First-principles data

Formula & Space group & Method & Volume per atom [A^3/atom] & experiment \\
\hline
NaSiBO₄ & No. 161 & r2SCAN+rVV10 & 13.3 & NaSiBO4 (P63): volume 10.25 Å³/atom (diffraction) \\
KSc(SO₄)₂ & No. 147 & r2SCAN+rVV10 & 13.7 & - \\
LaScGeH & No. 139 & DFT-r2SCAN & 19.9 & - \\
Na2Ni3S4 & Fddd & DFT-r2SCAN & 18.0 & - \\
copper gallium aluminum telluride Cu₂GaAlTe₄ & No. 82 & DFT-HSE06 & 27.7 & - \\
BaPb4S5 & R-3m & r2SCAN+rVV10 & 27.4 & - \\
thorium magnesium copper phosphide Th₂MgCu₂P₄ & No. 166 & DFT-r2SCAN & 20.2 & - \\
Au3Bi & Pm-3n & DFT-r2SCAN & 20.9 & - \\
rubidium silver vanadium selenide Rb₂AgVSe₄ & No. 70 & r2SCAN+rVV10 & 30.1 & volume 30.71 Å³/atom (diffraction) \\
hydrogen iodide & No. 198 & r2SCAN+rVV10 & 29.3 & HI (C2/c): volume 28.91 Å³/atom (diffraction) \\
cadmium platinum oxide CdPt₃O₆ & No. 65 & DFT-HSE06 & 11.6 & - \\
Cu2SeS & P-4m2 & DFT-r2SCAN & 18.6 & - \\